r²SCAN predicts that the (011) face of Zn₇Ge(SH)₈Cl₈ (P1, no. 1) (remark: perhaps lowered by a distortion) has a specific surface energy of 0.2 J m⁻².

r²SCAN gives Ta₂NbCo₃Si₃ (Amm2, no. 38) a magnetic moment of 0.0 μ_B/atom.

HSE predicts that BAs₃N (P1, no. 1) has a calculated smallest valence-to-conduction band separation at the same k-point of 1.74 eV and a calculated Eg (with SOC) of 1.64 eV.

r²SCAN predicts that the (112) face of La₂MnHfO₆ (P2₁/c, no. 14) (remark: on (112), next to La, Mn and O) has a r2SCAN dissociative adsorption energy of H₂ (adjacent fragments) of -0.04 eV.

r2SCANh predicts that LiRh2O4 (P2/m) has a calculated smallest valence-to-conduction band separation at the same k-point of 0.29 eV, a density of 6.08 g/cc and a decomposition energy (negative if stable) of 85 meV/atom.

r2SCAN+rVV10 predicts that SrPtO₃ (Pnma, no. 62) has a shear modulus of elasticity of 44 GPa and a Young's modulus of elasticity of 115 GPa.

r2SCANh predicts that Li₅TaMo₅Se₈ (P1, no. 1) has a volume of 18 Å³/atom.

r2SCAN+U+rVV10 predicts that GeWO5 (P2/c) has a magnetic moment of 0.0 μ_B/atom.

r²SCAN gives La₂(CN₂)₃ (C2/m, no. 12) a magnetic moment of 0.0 μ_B/atom.

r2SCAN+rVV10 gives the (110) face of LiCu₂SbS₄ (I-4, no. 82) (remark: may be polar) a specific surface energy of 0.6 J m⁻².

r²SCAN gives Be₂Si₂C₃ (P-4m2, no. 115) a bulk modulus B0 of 220 GPa.

r²SCAN predicts that Y2Cu15 (R-3m) has a bulk modulus B0 of 126 GPa.

HSE gives Zn₃WN₄ (Pbca, no. 61) a calculated smallest valence-to-conduction band separation at the same k-point of 3.66 eV and a calculated Eg (with SOC) of 3.66 eV. In the lab, Zn3WN4 (Pmn21) shows a band gap of 4.0 eV (powder, diffuse reflectance).

HSE predicts that LiCu₂AsS₄ (I-42m, no. 121) has a magnetic moment of 0.0 μ_B/atom.

r²SCAN gives Mo₃Al₂B₁₂ (Cmmm, no. 65) a bulk modulus B0 of 211 GPa.

r²SCAN predicts that Na₃LiMg(SO₄)₃ (Ia-3, no. 206) has a bulk modulus B0 of 66 GPa.

r²SCAN gives α-W2C (P-3m1) a shear modulus of elasticity of 163 GPa and a Young's modulus of elasticity of 421 GPa. Experimentally, W2C (hexagonal) has a Young's modulus of 428 GPa.

HSE predicts that ordered Hg₀.₇₅Zn₀.₂₅F (P2₁/c, no. 14) has a calculated Eg of 1.6 eV.

r²SCAN predicts that Ni₂CuZn₂Bi (P4/nmm, no. 129) has a density of 9.28 g/cc, a decomposition energy (negative if stable) of 102 meV/atom, an E_coh of 3.12 eV/atom and a DOS at the Fermi level of 0.32 per eV per atom.

r²SCAN predicts that SrRh₂Ge₂ (I4/mmm, no. 139) has a volume of 19 Å³/atom.

r²SCAN predicts that Mg15SnTe16 (I-43m) has a magnetic moment of 0.0 μ_B/atom.

r²SCAN predicts that the (411) face of Ca₅Pt₃ (I4/mcm, no. 140) has a vacuum work function of 2.9 eV.

r²SCAN gives MoReOsC (P3m1, no. 156) a density of 16.22 g/cc, an E_coh of 7.29 eV/atom and a DOS at the Fermi level of 0.457 per eV per atom.

r2SCAN+rVV10 predicts that Cd6ZnSb2Te4 (P21/c) has a volume of 32 Å³/atom.